DFT results

PbSiO3 (space group Pm-3m) (-1.6% biaxial strain in the (111) plane) was studied in HSE06@PBE, where its calculated smallest direct gap equals 4.227 eV. ordered GeS₀.₅Se₀.₅ (space group P4/nmm) was studied in SevenNet-l3i5 (machine-learned potential), where its volume equals 23.7 Å³/atom. Within GGA-PBE, VMnN (space group I41md) (+4.5% uniaxial strain along [100]) (remark: doubtful) is found to have a volume of 10.4 Å³/atom. Co₂GdKO₆ (space group P4/mmm) (same cell size and shape as KScCo₂O₆) was studied in GGA-PBEsol, where its mean distance to the nearest neighbour equals 1.973 Å and its mean distance from the Gd site to its 8 nearest neighbours equals 2.441 Å. Within DFT-LDA, NiCo₂Nb₃Si₃ (space group P3m1) (same cell size and shape as V₃Co₂NiSi₃) is found to have a density of states within about 0.2 eV of the Fermi level of 0.508 states/eV per atom. SnCaSe₂ (space group R-3m) was studied in MACE-MPA-0 (machine-learned potential) (remark: without LO-TO splitting), where its highest zone-center phonon equals 181 cm-1. Within GGA-PBEsol, In3AlN4 (space group P-43m) (on the lattice of Ga3AlN4) is found to have a mean distance to the nearest neighbour of 1.851 Å and a mean distance from the In site to its 4 nearest neighbours of 1.997 Å. Within GGA-PBE, MoSn2 (space group P6222) is found to have a formation energy of 0.32 eV/atom. Within PET-OMAD-S (machine-learned potential), TiVRe (space group Imma) is found to have a formation energy of -0.24 eV/atom. Within DFT-LDA, a sheet of WAsBr (in-plane ε_xx = ε_yy = -1%) is found to have a work function of 4.69 eV. Within GGA-PBE, NbAlMg₄O₈ (space group I-4) (under +2.25% shear between [001] and [100]) is found to have an electron effective mass of 0.43 m_e. SiSe2 (space group Ibam) (-3.6% uniaxial strain along [001], other dimensions held) was studied in HSE03, where its calculated smallest direct gap equals 2.335 eV. CoAl3 (space group Pm-3m) (+2.4% uniaxial strain along [111]) was studied in EAM (force field), where its volume equals 14.6 Å³/atom. AlZnScO₄ (space group R3m) was studied in PET-OMAD-S (machine-learned potential), where its volume equals 10.8 Å³/atom. TaAs (space group P-6m2) was studied in GGA-PBE, where its volume equals 17.6 Å³/atom. Within GGA-PBE, ordered Mg₀.₇₅Zn₀.₂₅O (space group R-3m) ((0001) in-plane biaxial strain of -2%) is found to have a volume of 9.4 Å³/atom. Within r2SCAN+D3(BJ), AuLiSb (space group P-43m) is found to have a density of states within about 0.4 eV of the Fermi level of 0.414 states/eV per atom and an energy relative to the F-43m order of 98.61 meV/atom. Within PET-OMat-S (machine-learned potential), GaTlCaN₂ (space group Cm) (remark: without LO-TO splitting) is found to have a highest zone-center phonon of 490 cm-1. Within BLYP, RuPt₃Ti₄Si₈ (space group Pm) is found to have a density of states within about 0.4 eV of the Fermi level of 0.617 states/eV per atom. Ta₂NbTi₂C₅ (space group R3m) was studied in r2SCAN meta-GGA, where its density of states within about 0.2 eV of the Fermi level equals 0.288 states/eV per atom. WMoC2O2 (space group Cm) (+1% uniaxial strain along [010]) was studied in PBE+D3(BJ), where its volume equals 10.9 Å³/atom. Within TPSS, Pt₄SiHf₃ (space group Pm) is found to have a density of states within about 0.2 eV of the Fermi level of 0.512 states/eV per atom. ZnCdSeTe (space group P3m1) was studied in GGA-PBEsol, where its lattice constant a equals 4.292 Å, its lattice constant c equals 7.041 Å, its density equals 5.682 g/cm³ and its mean distance to the nearest neighbour equals 2.540 Å. Within DFT-LDA, NiSi (space group Pmmn) (ε_[100] = -2.25%, uniaxial) (remark: without LO-TO splitting) is found to have a highest zone-center phonon of 426 cm-1. Experimentally, NiSi (Pnma) has a highest zone-centre phonon of 398 cm⁻¹ (film, Raman scattering at room temperature). Zr₆CN₅ (space group C2/m) (same cell size and shape as Ti₆CN₅) was studied in GGA-PBEsol, where its density of states within about 0.4 eV of the Fermi level equals 0.222 states/eV per atom. ordered PdSi₀.₅Ge₀.₅ (space group P2₁) (ε_[010] = -1%, uniaxial) was studied in GGA-PBE, where its lattice constant a equals 4.980 Å, its lattice constant b equals 4.675 Å, its lattice constant c equals 5.463 Å, its density equals 8.241 g/cm³, its mean distance to the nearest neighbour equals 2.493 Å and its shortest distance from Pd to its first shell of neighbours equals 2.435 Å. Within DFT-LDA, 10H-ZnS (space group P63mc) (+1.6% biaxial strain in the (10-10) plane) is found to have a calculated smallest direct gap of 1.802 eV. Measurements on unstrained ZnS (β, F-43m) find a band gap of 3.6 eV (0 K). Within GGA-PBE, Co₄TbB (space group P6/mmm) is found to have a lattice constant a of 5.014 Å and a lattice constant c of 6.818 Å. Measurements on Co4TbB (P6/mmm) find a = 5.037 Å (CeCo4B type, 298 K). Within MACE-MPA-0+D3(BJ) (machine-learned potential), zinc-blende CdS is found to have a bulk modulus of 57 GPa. As measured, CdS (wurtzite, P63mc) has a bulk modulus of 62.7 GPa. Sc4Mn2Pb5 (space group Ibam) was studied in GGA-PBE, where its calculated gap between filled and empty bands at the mesh's k-points, which can be wider than the band gap (0 if under 0.1 eV) equals 0.00 eV. Within GGA-PBE, FeRu₂Si (space group Fm-3m) (remark: doubtful) is found to have a density of 9.240 g/cm³, a mean distance to the nearest neighbour of 2.556 Å, a lattice constant a of 5.902 Å and a mean distance from the Si site to its 8 nearest neighbours of 2.556 Å. ordered W₀.₇₅Mo₀.₂₅Se₂ (space group Pmm2) was studied in rev-vdW-DF2, where its calculated band gap equals 0.80 eV.